As₂S₂Se (Immm)
functional: PET-OMat-S (machine-learned potential)
remark: without LO-TO splitting
highest optical phonon frequency at Γ: 269 cm^-1

PbLa₃Te₄ (Cmmm)
functional: PET-MAD-S 1.6 (machine-learned potential)
remark: without LO-TO splitting
highest optical phonon frequency at Γ: 131 cm^-1

Hf₃IrPdIn₃ (P-6)
functional: SevenNet-l3i5 (machine-learned potential)
remark: without LO-TO splitting
highest optical phonon frequency at Γ: 150 cm^-1

Sr2ZnO3 (P-3m1)
functional: PBEsol
remark: without LO-TO splitting
highest optical phonon frequency at Γ: 460 cm^-1

SiSe₃ (P2₁/m)
functional: LDA
remark: without LO-TO splitting
highest optical phonon frequency at Γ: 442 cm^-1

Y₃AlTe₆ (R-3)
functional: MACE-MPA-0 (machine-learned potential)
remark: without LO-TO splitting
highest optical phonon frequency at Γ: 211 cm^-1

Sr3FeNb2O9 (P-3m1)
functional: PET-OMat-S (machine-learned potential)
remark: without LO-TO splitting
highest optical phonon frequency at Γ: 805 cm^-1

Ca3Al3Ge2NbO14 (P321)
functional: MACE-MPA-0 (machine-learned potential)
remark: without LO-TO splitting
highest optical phonon frequency at Γ: 811 cm^-1

fluorite-type nickel disilicide, ε_biax = +0.75% in the (001) plane
functional: SevenNet-l3i5 (machine-learned potential)
remark: without LO-TO splitting
highest optical phonon frequency at Γ: 287 cm^-1

Ba₂GeS₃ (C2/c)
functional: SevenNet-l3i5 (machine-learned potential)
remark: without LO-TO splitting
highest optical phonon frequency at Γ: 266 cm^-1

C₂₀H₁₀N₄S₂ (P-1)
functional: PET-OMat-S+D3(BJ) (machine-learned potential)
remark: without LO-TO splitting
highest optical phonon frequency at Γ: 3172 cm^-1

Sc₃Ir₂Zn (P4/mmm)
functional: PET-OMat-S (machine-learned potential)
remark: without LO-TO splitting
highest optical phonon frequency at Γ: 299 cm^-1

Fe₈Li₃ZnGe₄ (I4/mmm)
functional: r2SCAN
remark: doubtful: it relaxed to a cell whose proportions differ from the given one's by over 8%; without LO-TO splitting
highest optical phonon frequency at Γ: 593 cm^-1

RbInBiH (P3m1)
functional: rev-vdW-DF2
remark: without LO-TO splitting
highest optical phonon frequency at Γ: 1317 cm^-1

orthorhombic silicon diselenide, ε_biax = -1.5% in the (001) plane
functional: MACE-MPA-0+D3(BJ) (machine-learned potential)
remark: without LO-TO splitting
highest optical phonon frequency at Γ: 448 cm^-1
lab value: unstrained SiSe2 (bulk chain structure of edge-sharing tetrahedra, Ibam): highest zone-centre phonon 515 cm⁻¹ (Raman)

YZr₇ (Immm)
functional: MACE-MPA-0 (machine-learned potential)
remark: without LO-TO splitting
highest optical phonon frequency at Γ: 130 cm^-1

CdAlInS₂Te₂ (C2)
functional: PET-OMat-S (machine-learned potential)
remark: without LO-TO splitting
highest optical phonon frequency at Γ: 418 cm^-1

RhAl3 (P63/mmc)
functional: SevenNet-l3i5 (machine-learned potential)
remark: without LO-TO splitting
highest optical phonon frequency at Γ: 366 cm^-1

AgBC₄P₄ (P-43m)
functional: PBEsol
remark: without LO-TO splitting
highest optical phonon frequency at Γ: 1479 cm^-1

NaSnCl₃ (sodium tin trichloride) (Pm)
functional: SevenNet-l3i5 (machine-learned potential)
remark: without LO-TO splitting
highest optical phonon frequency at Γ: 202 cm^-1

TaVCo₂ (P2₁/m)
functional: MACE-MPA-0 (machine-learned potential)
remark: without LO-TO splitting
highest optical phonon frequency at Γ: 210 cm^-1

ThFe2Si2 (I4/mmm)
functional: r2SCAN
remark: without LO-TO splitting
highest optical phonon frequency at Γ: 422 cm^-1

Hg₂Zn₂SeTe₃ (P3m1)
functional: PET-OMat-S (machine-learned potential)
remark: without LO-TO splitting
highest optical phonon frequency at Γ: 176 cm^-1

MoRh₂Co (Cmcm)
functional: MACE-MPA-0 (machine-learned potential)
remark: without LO-TO splitting
highest optical phonon frequency at Γ: 230 cm^-1

Li₄Pd₂GaAl (P-6m2)
functional: PET-OMat-S (machine-learned potential)
remark: without LO-TO splitting
highest optical phonon frequency at Γ: 388 cm^-1

CoAu₅ (P4/mmm)
functional: MACE-MPA-0 (machine-learned potential)
remark: without LO-TO splitting
highest optical phonon frequency at Γ: 178 cm^-1

CrC (Fm-3m)
functional: MACE-MPA-0 (machine-learned potential)
remark: without LO-TO splitting
highest optical phonon frequency at Γ: 187 cm^-1

Sc₂Ti₂BiSb (I4mm)
functional: r2SCAN
remark: without LO-TO splitting
highest optical phonon frequency at Γ: 258 cm^-1

LaNa3S3 (R-3)
functional: PBEsol
remark: without LO-TO splitting
highest optical phonon frequency at Γ: 283 cm^-1

Ag₇In (Fm-3m)
functional: SevenNet-0 (machine-learned potential)
remark: without LO-TO splitting
highest optical phonon frequency at Γ: 150 cm^-1

Y3FeInS7 (P63)
functional: PET-OMat-S (machine-learned potential)
remark: without LO-TO splitting
highest optical phonon frequency at Γ: 367 cm^-1

Nb₂Ir₃Zn (P4/mmm)
functional: MACE-MPA-0 (machine-learned potential)
remark: without LO-TO splitting
highest optical phonon frequency at Γ: 206 cm^-1